Simulation summary

PbGaAlBr6 (R3) (+1% uniaxial strain along [11-20], other dimensions held) was studied in r²SCAN+D3(BJ), where its calculated bandgap energy equals 3.1 eV. Within HSE06+D3, AlSCl (R3m) (+1.6% uniaxial strain along [11-20]) is found to have an average transverse strain of -0.357 %. Cu2Pd4YSi (R-3m) (+1.5% biaxial strain in the (0001) plane, other dimensions held) was studied in WC, where its density of states N(E) averaged over approximately E_F ± 0.2 eV equals 0.473 states/eV per atom. Within SevenNet-0 (machine-learned potential), TiBi2CaO6 (R3) is found to have a lowest zone-center optical phonon frequency (negative if imaginary) of 79.06 cm^-1. Pt3Ni (P4/mmm) (+0.8% uniaxial strain along [001]) was studied in MS-B86bl, where its density of states N(E) averaged over approximately E_F ± 0.2 eV equals 0.948 states/eV per atom, its avg. Fermi velocity v_F equals 4.404 10⁵ m/s, its spin polarization near the Fermi level equals -7.73 %, its maximum atom-resolved spin moment equals 1.035 μ_B, its E_strain equals 0.527 meV per atom and its uniaxial stress (+ tensile, − compressive) equals 1.698 GPa. Within vdW-DF2, Cu3SbSe4 (I-42m) is found to have a calculated bandgap energy of 0.0 eV. In experiments on it, the band gap is 0.31 eV. Pb6PtSr (P4/mmm) was studied in MACE-MPA-0 (machine-learned potential), where its bulk modulus K equals 38 GPa. Within HSE06+D3(BJ), Sc2Sb2S3Te3 (P2/m) is found to have a calculated bandgap energy of 0.2 eV. Within r²SCAN+rVV10, V2CuSe6 (C2/m) (on the lattice of CuNb2Se6) is found to have a density of states N(E) averaged over approximately E_F ± 0.2 eV of 0.475 states/eV per atom. FeYC2 (P4/nmm) was studied in rVV10, where its cell volume per atom equals 12 Å³ per atom. VTa2SiC4 (P3m1) was studied in PBEsol+DMFT, where its max. long-lived d moment (PM state) equals 0.106 μ_B, its highest instantaneous on-site magnetic moment of the d electrons equals 1.687 μ_B and its m*/m_band equals 1.067. TiMnF6 (P-1) was studied in HSE12s, where its maximum atom-resolved spin moment equals 4.472 μ_B. LiBrI6 (R-3m) was studied in r²SCAN, where its electron effective mass m* equals 0.18 mₑ. Within r²SCAN, Al9NiRu2Ti4 (P4mm) (+1% uniaxial strain along [001]) is found to have a calculated bandgap energy of 0.0 eV. Within r²SCAN, Ag6CaSb2 (P4/mmm) (remark: doubtful) is found to have a Hill shear modulus of 18.13 GPa, a Hill-averaged Young's modulus of 49.85 GPa, a second-order elastic constant C11 of 89.64 GPa, a second-order elastic constant C33 of 109.3 GPa, an isotropic Poisson ratio (VRH) of 0.375 and a polycrystalline longitudinal elastic wave velocity v_l of 3.374 km s⁻¹. Within r²SCAN, Al3Ru4Mo (Cmmm) (Cmmm order with 33% unlike pairs) is found to have a cell volume per atom of 14 Å³ per atom. BAl6P6Sb (R3m) was studied in PET-OMAD-S (machine-learned potential), where its second-order elastic constant C44 equals 35.80 GPa, its isotropic Poisson ratio (VRH) equals 0.300, its hardness (Vickers, empirical estimate) equals 5.643 GPa, its polycrystalline longitudinal elastic wave velocity v_l equals 6.805 km s⁻¹, its polycrystalline transverse sound velocity equals 3.638 km s⁻¹ and its Debye temperature from elastic wave velocities equals 444.4 K. Within GGA-PBEsol, ZnCu2SiTe4 (Aem2) is found to have a cell volume per atom of 26 Å³ per atom. Pt6Hf4CdMg3 (Pm) was studied in GGA-PBEsol, where its ΔH_f equals -0.8 eV/atom. RuTiSr2O6 (Fm-3m) was studied in r²SCAN, where its second-order elastic constant C44 equals 94.73 GPa, its maximum atom-resolved spin moment equals 1.252 μ_B, its isotropic Poisson ratio (VRH) equals 0.269, its polycrystalline longitudinal elastic wave velocity v_l equals 7.572 km s⁻¹, its polycrystalline transverse sound velocity equals 4.257 km s⁻¹ and its Debye temperature from elastic wave velocities equals 615.9 K. Within HSE, AgRbC2 (P4_2/mmc) is found to have a density of 3.182 g/cm^3, an average nearest-neighbor distance of 1.971 angstrom, an a of 5.274 angstrom, a cell length c of 8.158 angstrom and an average distance from the Ag site to its 2 nearest neighbors of 2.018 angstrom. Within SevenNet-0 (machine-learned potential), In3Mg2 (R-3m) (-4.5% biaxial strain in the (11-20) plane) is found to have an E_strain of 9.240 meV per atom and an average in-plane normal stress (+ tensile, − compressive) of -1.376 GPa. Within GGA-PBEsol, Ba2RuCdO6 (Fm-3m) is found to have a ΔH_f of -1.8 eV/atom. Within v2-sregTM, Al3Ni (Pmmm) (-2.4% biaxial strain in the (010) plane) is found to have a density of states N(E) averaged over approximately E_F ± 0.2 eV of 0.420 states/eV per atom and an avg. Fermi velocity v_F of 7.058 10⁵ m/s. Within MGGAC, VGe2 (P6_222) (-2% biaxial strain in the (0001) plane) (remark: doubtful: the average over energy may be far from the value at the Fermi level itself, and can even change the other way) is found to have a density of states N(E) averaged over approximately E_F ± 0.2 eV of 0.584 states/eV per atom. TaMo2VSe8 (P3m1) was studied in mBEEF, where its net spin moment equals 0.1 μB/atom. Within GGA-PBEsol, MnBSbO (Pmc2_1) is found to have a density of 5.373 g/cm^3, an average nearest-neighbor distance of 1.914 angstrom, an a of 3.204 angstrom, a lattice constant b of 8.944 angstrom, a cell length c of 4.390 angstrom and an average distance from the Sb site to its 5 nearest neighbors of 2.559 angstrom. BiFe2SbO8 (Immm) was studied in DFT-LDA, where its calculated bandgap energy equals 0.0 eV. Within CHGNet 0.3.0+D3(BJ) (machine-learned potential), C6H10N2O4 (Ibam) (at 4.5 GPa) (remark: without LO-TO splitting) is found to have a highest phonon wavenumber at q = 0 (without LO–TO splitting) of 3094 cm^-1. TaCoSi (F-43m) was studied in HSE, where its calculated bandgap energy equals 1.8 eV. Within r²SCAN, TiNiCu2 (P21/m) (-1% biaxial strain in the (001) plane) is found to have an a of 5.049 angstrom, a lattice constant b of 3.731 angstrom, a cell length c of 5.601 angstrom, a density of 7.932 g/cm^3, an average nearest-neighbor distance of 2.449 angstrom and a shortest Ni–X distance (X in the first shell) of 2.409 angstrom. Hf4C3O (Cmmm) was studied in LDA (VWN), where its density of states N(E) averaged over approximately E_F ± 0.2 eV equals 0.227 states/eV per atom.